Calculated properties

Cu4ThY (Imm2) by DFT-r2SCAN → maximum zone-center phonon frequency without the nonanalytic correction 206 cm⁻¹, wavenumber of the softest optical phonon 31 cm⁻¹, frequency of Y vibrating in phase with its periodic images 125 cm⁻¹
geikielite (MgTiO3) (R-3) by DFT-r2SCAN → maximum zone-center phonon frequency without the nonanalytic correction 717 cm⁻¹, Raman shift of the strongest line from 120 to 400 cm⁻¹ 324 cm⁻¹, absolute Raman efficiency of the dominant line in the 120–400 cm⁻¹ window 123.9 10⁻⁹ per cm and steradian, total Raman efficiency S_tot in the 120–400 cm⁻¹ window without LO lines 445.9 10⁻⁹ per cm and steradian, Raman area ratio A_peak/A_total (strongest peak within 120–400 cm⁻¹ over full spectrum) 13 % [lab value: highest zone-centre phonon 714 cm⁻¹ (powder, 293 K, Raman spectroscopy)]
CaCl2-type calcium dibromide (Pnnm) by r2SCAN+rVV10 → maximum zone-center phonon frequency without the nonanalytic correction 216 cm⁻¹, Raman shift of the strongest line from 120 to 400 cm⁻¹ 132 cm⁻¹, absolute Raman efficiency of the dominant line in the 120–400 cm⁻¹ window 19.3 10⁻⁹ per cm and steradian, total Raman efficiency S_tot in the 120–400 cm⁻¹ window without LO lines 22.0 10⁻⁹ per cm and steradian, contribution of the strongest Raman mode between 120 and 400 cm⁻¹ to the total peak area above 50 cm⁻¹ (without longitudinal optical modes) 38 %
potassium monouranate (I4/mmm) by r2SCAN+rVV10 → maximum zone-center phonon frequency without the nonanalytic correction 691 cm⁻¹, ν (strongest IR line) 473 cm⁻¹, strongest IR peak intensity normalized to the sum of all IR intensities 64 %, IR intensity of the strongest mode 4272 km/mol per formula unit, total integrated infrared absorption intensity per unit volume 54.43 km/mol per Å³
PbBa3Cl8 (I4/mmm) by r2SCAN+rVV10 → maximum zone-center phonon frequency without the nonanalytic correction 200 cm⁻¹, Raman shift of the strongest line from 120 to 400 cm⁻¹ 175 cm⁻¹, absolute Raman efficiency of the dominant line in the 120–400 cm⁻¹ window 164.6 10⁻⁹ per cm and steradian, total Raman efficiency S_tot in the 120–400 cm⁻¹ window without LO lines 274.2 10⁻⁹ per cm and steradian, Raman area ratio A_peak/A_total (strongest peak within 120–400 cm⁻¹ over full spectrum) 54 %
ThTl2Cl6 (P-3m1) by r2SCAN+rVV10 → maximum zone-center phonon frequency without the nonanalytic correction 316 cm⁻¹
Nb2TiBa3O10 (Cmcm) by DFT-r2SCAN → maximum zone-center phonon frequency without the nonanalytic correction 825 cm⁻¹
Rb2HfF6 (P-3m1) by r2SCAN+rVV10 → maximum zone-center phonon frequency without the nonanalytic correction 594 cm⁻¹, Raman shift of the strongest line from 120 to 400 cm⁻¹ 241 cm⁻¹, absolute Raman efficiency of the dominant line in the 120–400 cm⁻¹ window 18.7 10⁻⁹ per cm and steradian, total Raman efficiency S_tot in the 120–400 cm⁻¹ window without LO lines 24.5 10⁻⁹ per cm and steradian, contribution of the strongest Raman mode between 120 and 400 cm⁻¹ to the total peak area above 50 cm⁻¹ (without longitudinal optical modes) 30 %
Zn2SrAs2 (P-3m1) by r2SCAN+rVV10 → maximum zone-center phonon frequency without the nonanalytic correction 198 cm⁻¹
osmium diselenide (Pnnm) by r2SCAN+rVV10 → maximum zone-center phonon frequency without the nonanalytic correction 309 cm⁻¹
OsCa2LiH6 (Fm-3m) by DFT-r2SCAN → maximum zone-center phonon frequency without the nonanalytic correction 1825 cm⁻¹, wavenumber of the softest optical phonon 142 cm⁻¹, frequency of H vibrating in phase with its periodic images 1086 cm⁻¹
IrCa2H5 (I4mm) by DFT-r2SCAN → maximum zone-center phonon frequency without the nonanalytic correction 2036 cm⁻¹, wavenumber of the softest optical phonon 153 cm⁻¹, frequency of H vibrating in phase with its periodic images 1209 cm⁻¹